Formula; Symmetry; Theory; Remark; Volume per atom [A^3/atom]; experimental value
tetragonal Ti2PbSrO6; I-42m, no. 121; RPBE; doubtful; 12.7; -
Al3P2As; Imm2; PET-OMAD-S (machine-learned potential); -; 21.2; -
tetragonal Hf2AlRbS6; P4/mmm, no. 123; DFT (PBE); -; 25.8; -
monoclinic ordered Ba1.5Sr0.5HgBi2; Cm, no. 8; MACE-MPA-0 (machine-learned potential); -; 40.2; -
chalcopyrite SnBeP2; -; DFT (PBE); -; 20.1; -
GaAlN2; P4/mmm; DFT (PBEsol); -; 8.9; -
alpha-quartz GeO2; P3121; rigid-ion Morse (force field); -; 16.6; volume 13.54 Å³/atom (298 K, diffraction)
FeB-type NiY; -; PET-OMat-S (machine-learned potential); -; 20.2; volume 20.34 Å³/atom (diffraction)
Si5GeN8; Pm; DFT (PBEsol); -; 10.8; -
vacancy-ordered double perovskite Rb2PdCl6; Fm-3m; DFT (PBEsol); -; 26.4; volume 27.69 Å³/atom (diffraction)
rhombohedral ordered Na0.5Li0.5Ta0.5Nb0.5S3; R3, no. 146; MACE-MPA-0 (machine-learned potential); -; 21.1; -
orthorhombic NiZrSi2; Pmn21, no. 31; DFT-LDA; -; 13.8; -